Calculated properties

2H-AlP
functional: HSE06@PBE
calculated E$_g$ (direct): 3.224 eV
observed: AlP (F-43m): smallest direct gap 3.62 eV

SnO2 (space group P42/nmc), on the lattice of ZrO2
functional: GGA-PBE
remark: without LO-TO splitting
highest optical phonon frequency at Γ: 677 cm-1
observed: unstrained SnO2 (rutile, P42/mnm): highest zone-centre phonon 776 cm⁻¹ (B2g Raman)

CdCl$_2$ (cadmium chloride) (space group R-3m), +1.5% (0001) biaxial strain
functional: DFT-LDA
E$_{strained}$ − E$_{unstrained}$: 2.281 meV per atom
average in-plane stress (tensile positive): 1.060 GPa

ScSbSeTe$_2$, sheet, +1% uniaxial strain along the shortest lattice vector
functional: RPBE
remark: doubtful: the k-points may have missed a band edge, or a crossing of bands
IP: 5.68 eV

Ga$_3$RuC$_4$ (gallium ruthenium carbide) (space group Immm)
functional: MACE-MPA-0 (machine-learned potential)
remark: without LO-TO splitting
highest optical phonon frequency at Γ: 899 cm-1

NbTaN$_2$ (niobium tantalum nitride) (space group P-6m2), -0.5% (0001) biaxial strain
functional: PET-OMAD-S (machine-learned potential)
E$_{strained}$ − E$_{unstrained}$: 0.989 meV per atom
average in-plane stress (tensile positive): -3.067 GPa

PtTe$_2$ (platinum telluride), sheet, ε$_{biax}$ = +2% in plane
functional: GGA-PBEsol
electron affinity χ: 4.13 eV

TaNbSe$_2$S$_2$I$_4$, sheet, uniaxially strained in-plane by +3%, normal to a shortest lattice vector, remaining dimensions unchanged
functional: GGA-PBEsol
electron affinity χ: 3.76 eV

cubic CsPbCl3 (space group Pm-3m)
functional: PET-OMAD-S+D3(BJ) (machine-learned potential)
shear modulus (VRH average): 9.91 GPa
isotropic Young's modulus in the Voigt–Reuss–Hill (VRH) scheme: 26.37 GPa
C$_{11}$: 64.88 GPa
C$_{12}$: 6.26 GPa
C$_{44}$: 3.80 GPa
Voigt-Reuss-Hill Poisson ratio ν$_{VRH}$: 0.330
observed: shear modulus 5.67 GPa (cubic perovskite, 323 K, Hill average of single-crystal constants, pulse ultrasonic elastic constants), C44 5.04 GPa (by ultrasound), Poisson's ratio 0.373 (cubic perovskite, single crystal, 323 K, isotropic Hill average from single-crystal elastic constants, ultrasonic pulse)

t-HfO$_2$, under 20 GPa
functional: GGA-PBE
ε(0): 28.8
observed: HfO2 (phase not stated) at ambient pressure: static permittivity 25 (bulk value)

Hf3MoN2 (space group Amm2)
functional: r²SCAN
density of states within about 0.2 eV of the Fermi energy: 0.437 states/eV per atom

SrAl$_2$ZrO$_6$ (strontium aluminum zirconium oxide) (space group R32), lattice fixed to that of BaAl$_2$ZrO$_6$
functional: GGA-PBE
calculated E$_g$ (direct): 3.501 eV

RuWO$_5$ (ruthenium tungsten oxide) (space group Amm2), +0.75% (100) biaxial strain
functional: PET-OMat-S (machine-learned potential)
V/N: 13.6 Å³ per atom

In$_6$WO$_{12}$ (indium tungsten oxide) (space group R-3), +3% (0001) biaxial strain
functional: GGA-PBEsol
V/N: 12.7 Å³ per atom
observed: unstrained In6WO12 (R-3): volume 12.19 Å³/atom (diffraction)

Ge2PBr, sheet, -2% biaxial strain in its plane
functional: HSE03
calculated E$_g$ (direct): 1.657 eV

ScCuSTe (space group Pmm2), -1% uniaxial strain along [001]
functional: rSCAN
V/N: 21.5 Å³ per atom